Simulation summary

formula  space group  case  theory  theoretical bandgap energy [eV]  experiment
ZnMoO4  P2/c  -4.5% biaxial strain in the (100) plane  DD-RSH-CAM  4.69  unstrained ZnMoO4 (wolframite, P2/c): band gap 3.22 eV
Ba2SnPbO6  C2/m, no. 12  -2% uniaxial strain along [100]  PBEsol  0.55  -
Sc2Ga3N5  Imm2, no. 44  on the lattice of Sc2Al3N5  TPSSh  3.23  -
CoNi3Pd2  P3m1, no. 156  -  HSEsol  0.00  -
In2Te5  I4/m, no. 87  -  DD-RSH-CAM  1.69  -
Mg2CoZnCu2  C2/m, no. 12  -  HSE06  0.00  -
Sr2GaNbO6  I4/m, no. 87  -  AM05  3.43  band gap 3.8 eV (powder, diffuse reflectance)
CuPt  R-3m, no. 166  -  PBEsol  0.00  -